## Ta2Ru2IrCo3 (space group C2/m, monoclinic), under biaxial strain of -1.5% in the (001) plane
PET-MAD-S 1.6 (machine-learned potential) results
strain energy: 10.99 meV per atom
avg. in-plane stress (+ = tension): -9.039 GPa

## Li2PbSiSe4 (space group Pmm2), at 2 GPa
PBE results
electronic density of states near the Fermi level (within about 0.2 eV): 0.260 states/eV per atom

## LuAlSn (space group Imma, orthorhombic)
PET-OMAD-S (machine-learned potential) results
remark: without LO-TO splitting
highest Γ-point phonon frequency: 379 cm-1

## SnCuPF (space group P4/mmm)
LDA+U results
volume: 16.3 Å³/atom

## ScNbAs2 (space group P-6m2, hexagonal), under 10 GPa
r²SCAN results
calculated bandgap energy: 0.00 eV

## wurtzite zinc(II) selenide (space group P63mc, hexagonal), under biaxial strain of +3% in the (0001) plane
PBEsol results
min. optical phonon freq. at Γ (imag. as negative): 49.70 cm-1

## Li3LaPAs (space group P3m1, trigonal)
PBE results
volume: 18.5 Å³/atom

## BaFe2Se3 (space group Cmcm)
LDA results
lattice parameter a: 8.817 Å
length of lattice vector b: 10.66 Å
unit-cell edge length c: 5.255 Å
crystal density: 6.532 g/cm^3
⟨d_NN⟩: 2.409 Å

## MoB2 (space group P63/mmc)
revPBE results
electronic density of states near the Fermi level (within about 0.2 eV): 0.207 states/eV per atom

## Co3NiSi8 (space group Cmmm, orthorhombic), under 16 GPa
PET-MAD-S 1.6 (machine-learned potential) results
volume: 11.6 Å³/atom

## Ba3ZrHf2O9 (space group P4/mmm, tetragonal)
r²SCAN results
crystal density: 7.623 g/cm^3
⟨d_NN⟩: 2.256 Å
lattice parameter a: 4.177 Å
unit-cell edge length c: 12.54 Å
mean distance between the hafnium site and the 6 closest atoms: 2.085 Å

## Ga3PBi2 (space group Imm2, orthorhombic)
SevenNet-l3i5 (machine-learned potential) results
min. optical phonon freq. at Γ (imag. as negative): 41.52 cm-1

## nickel monoxide, 2D sheet, uniaxially strained in-plane by -1.6%, normal to a shortest lattice vector
CHGNet 0.3.0 (machine-learned potential) results
strain energy: 1.410 meV per atom
uniaxial membrane stress (negative in compression): -0.797 N/m

## Cu2CdSnO4 (space group C2/m, monoclinic), under biaxial strain of +0.75% in the (001) plane
LDA+U results
calculated direct band gap: 0.570 eV

## δ-niobium mononitride
PBE results
electronic density of states near the Fermi level (within about 0.2 eV): 0.501 states/eV per atom
mean Fermi speed: 8.147 10⁵ m/s
G_H: 124.3 GPa
E_Hill: 328.9 GPa
energy difference ΔE with respect to the I41md phase: 148.3 meV per atom
Poisson's ratio from the Hill-averaged bulk and shear moduli: 0.323
measured: shear modulus = 165 GPa (Voigt average of elastic constants measured by neutron scattering), Young's modulus = 360 GPa (cubic, 298 K), Poisson's ratio = 0.26 (sound velocity)

## MnZnO2 (space group P3m1, trigonal)
PBEsol results
remark: not the ground state
lattice parameter a: 3.300 Å
unit-cell edge length c: 10.62 Å
crystal density: 5.050 g/cm^3
⟨d_NN⟩: 2.005 Å
minimum distance from O to its nearest neighbors: 1.984 Å
maximum first-shell bond length around oxygen: 2.045 Å